CuFeY (space group Imma), biaxial ε∥ = +2%, (001) plane; DFT-PBE; volume 16.8 Å³ per atom
B₁₂Th (space group Fm3̄m), biaxial ε∥ = -1.2%, (111) plane; DFT-PBEsol; volume 8.1 Å³ per atom
Al₂AsSb (space group R3m), biaxial ε∥ = -0.75%, (0001) plane; PET-OMat-S (machine-learned potential); volume 26.5 Å³ per atom
Mn2VPb2O8 (space group P21/m); PBE+U; volume 15.9 Å³ per atom
NiSi2 (space group Fm-3m); DFT (LDA); volume 12.9 Å³ per atom [experimental value: volume 13.17 Å³/atom (diffraction)]
C₅Si (space group P3̄m1); DFT-PBEsol; volume 7.2 Å³ per atom
TiW₂ (space group I4/mmm); PET-OMat-S (machine-learned potential); volume 16.2 Å³ per atom
MoRu₆W (space group P6̄m2), biaxial ε∥ = -1.5%, (112̄0) plane; DFT-PBE; volume 14.0 Å³ per atom
rock salt CeTe; SCAN (remark: doubtful: the cell isn't fully relaxed); volume 31.6 Å³ per atom [experimental value: volume 31.95 Å³/atom (diffraction)]
AlSe₄Ta₄Te₄ (space group F4̄3m); MACE-MPA-0 (machine-learned potential); volume 25.8 Å³ per atom
sigma-Ta2Al (space group P42/mnm), -0.5% uniaxial strain along [110]; MACE-MPA-0 (machine-learned potential); volume 17.1 Å³ per atom
FeNi₃ (space group C2/m), biaxial ε∥ = -0.5%, (001) plane; MACE-MPA-0 (machine-learned potential); volume 11.1 Å³ per atom [experimental value: unstrained FeNi3 (Pm-3m): volume 11.14 Å³/atom (diffraction)]
AlBi₂Ga (space group P4̄m2); PBE+D3(BJ); volume 32.0 Å³ per atom
EuGd₂O₉Ta₂ (space group I4/mmm); PBE+U; volume 14.0 Å³ per atom
ZnSiN2 (space group P-6m2); DFT-PBEsol; volume 10.0 Å³ per atom
L12-ordered AgCu₃, biaxial ε∥ = -2%, (001) plane; EAM (force field); volume 13.1 Å³ per atom
BiFeO₃ (space group Pm3̄m); DFT-PBEsol; volume 11.0 Å³ per atom [experimental value: BiFeO3 (R3c): volume 12.40 Å³/atom (10 K, diffraction)]
chalcopyrite AgAlSe₂, biaxial ε∥ = -4.5%, (100) plane; PBE+D4; volume 23.5 Å³ per atom [experimental value: unstrained AgAlSe2 (I-42d): volume 23.83 Å³/atom (diffraction)]
WMo (space group Imma), started as C2/m; DFT-PBEsol; volume 15.5 Å³ per atom
O₅TiW (space group I4mm), under 3 GPa pressure; vdW-DF-cx; volume 17.1 Å³ per atom
N₈Sn₃Zr₃ (space group R3̄m); DFT-PBEsol; volume 13.3 Å³ per atom
NiPd₃Pt₂Si₃ (space group Pm); SevenNet-l3i5 (machine-learned potential); volume 14.0 Å³ per atom
C₄Si (space group R3m), biaxial ε∥ = -2%, (0001) plane; GFN1-xTB (tight binding); volume 7.4 Å³ per atom
TiTaRu2 (space group Fm-3m), at 3 GPa; revPBE; volume 15.4 Å³ per atom